HSEsol predicts that germanium dioxide (I-4m2) has a calculated band gap of 5.50 eV. When GeO2 (rutile, P42/mnm) is measured, the band gap is 4.68 eV (10 K, optical absorption).
vdW-DF-cx predicts that strontium nickel molybdate (Fm-3m) (at 4.5 GPa) has a calculated band gap of 0.59 eV. Experiment gives Sr2NiMoO6 (I4/m) a band gap of 2.1 eV (nanostructure, optical absorption).